BiAs (space group R3m) by PET-OMAD-S (machine-learned potential) -> mean atomic volume 27 Å^3/atom
ordered AlP$_{0.5}$Sb$_{0.5}$ (space group P3m1) by GGA-PBEsol -> mean atomic volume 25 Å^3/atom
Sc$_2$H$_3$P$_3$O$_9$ (space group P6$_3$/m) by r²SCAN -> mean atomic volume 14 Å^3/atom [measured: volume = 13.52 Å³/atom (293 K, diffraction)]
ThNi$_2$Ge$_2$ (space group I4/mmm), (001)-plane biaxial strain: +0.75% by SevenNet-l3i5 (machine-learned potential) -> mean atomic volume 17 Å^3/atom